Simulation summary

compound & space group & system & functional & volume [Å³/atom] & experiment \\
\hline
InS & Pnnm & -1.5% uniaxial strain along [100] & HSE06 & 25.2 & unstrained InS (Pnnm): volume 23.29 Å³/atom (diffraction) \\